Computed values

LaY2RhPd2Si3 in Amm2 / MACE-MPA-0 (machine-learned potential) / atomic volume 20 Å3/atom
KIn3P2Te2 in P-4m2 / SevenNet-l3i5 (machine-learned potential) / atomic volume 35 Å3/atom
Ba2SnTe3 in C2/c, +1.5% isotropic strain within the (001) plane / MACE-MPA-0 (machine-learned potential) / atomic volume 42 Å3/atom
tin diselenide (SnSe2) in R-3m, +1% axial strain in the [11-20] direction / vdW-DF-cx / atomic volume 28 Å3/atom; vs measured: unstrained SnSe2 (P-3m1): volume = 25.74 Å³/atom (diffraction)
CoIrF6 in P3 / PET-OMat-S (machine-learned potential) / atomic volume 13 Å3/atom
CdSiN2 in I-42d, +1.2% isotropic strain within the (001) plane / DFT-PBEsol / atomic volume 12 Å3/atom
Ni5LiP in P4/mmm, +1.5% axial strain in the [110] direction / DFT-HSE06 (remark: doubtful: the cells may be in different spin or electronic states, so their differences needn't come from the stated change) / atomic volume 11 Å3/atom
scandium oxide (Sc2O3) in Pbcn / DFT-r2SCAN / atomic volume 11 Å3/atom; vs measured: Sc2O3 (Ia-3): volume = 11.89 Å³/atom (296 K, diffraction)